## Fe4Co8Al3Si (Pm-3m)
DFT-PBEsol results
volume: 11.0 Å³/atom

## SnF4 (C2/c), pressurized to 4 GPa
LDA (VWN) results
calculated lowest direct bandgap: 3.288 eV

## Ga2AlB2As5 (R3m)
hybrid DFT (HSE06) results
calculated energy band gap: 0.84 eV

## Pb2ZrTiO6 (P4/mmm)
LDA+U results
volume: 13.0 Å³/atom

## W3MoSe6Te2 (Pmm2), [010]–[001] shear strain: +4.5%
r2SCAN+rVV10 results
directionally averaged hole effective mass (harmonic mean): 1.006 m₀

## TiSn3S4Te4 (C2), biaxial ε∥ = -1.5%, (100) plane
DFT-PBEsol results
density of electronic states g(E) within roughly 0.4 eV on either side of the Fermi level: 0.399 states/eV per atom
strain energy Es: 1.602 meV atom⁻¹
⟨σ∥⟩ (tension positive): -0.548 GPa

## Cd2HgS3 (Cc)
DFT-PBEsol results
Voigt–Reuss–Hill shear modulus: 17.02 GPa
Hill Young's modulus EH: 46.73 GPa
isotropic Poisson ratio (VRH): 0.373
isotropic aggregate VP: 3.816 km s⁻¹
vt (polycrystal): 1.718 km s⁻¹

## Ti6RuRh (I4/mmm)
DFT (r2SCAN) results
bulk elastic modulus: 151 GPa

## L12 Ni3Ge
DFT (r2SCAN) results
density of electronic states g(E) within roughly 0.4 eV on either side of the Fermi level: 0.642 states/eV per atom

## Sr2Fe2BiSbN (Cm)
PET-OMat-S (machine-learned potential) results
remark: without LO-TO splitting
top zone-centre optical mode: 880 cm-1

## ordered SnSe0.25S0.75 (Pm)
mBJ results
calculated energy band gap: 0.61 eV
experiment: SnSe0.25S0.75 (alloy, orthorhombic, Pnma): smallest direct gap 1.2 eV (film, UV-Vis transmission)

## La2PtAuGa4Al8 (I4/mmm)
vdW-DF3-opt1 results
density of electronic states g(E) within roughly 0.4 eV on either side of the Fermi level: 0.243 states/eV per atom